Calculated properties

huanzalaite (MgWO4), gap: HSE06, wavelength: 589, thickness: 500 by an independent-particle absorption spectrum (r²SCAN+U, shifted to HSE06's gap) -> computed absorption onset relative to the band gap 0.07 eV, optical constant n at 589 nm 2.14, birefringence at a wavelength of 589 nm 0.111; vs experimental value: refractive index 2.2027 (at 633 nm, greatest principal value, prism coupler)
ordered Hg0.75Zn0.25S (P-43m, No. 215), gap: own, wavelength: 589, thickness: 500 by r²SCAN+rVV10 -> computed absorption onset relative to the band gap 0.08 eV, computed Kane parameter Ep for the transition across the lowest direct bandgap 7.63 eV, optical constant n at 589 nm 2.93, birefringence at a wavelength of 589 nm 0.000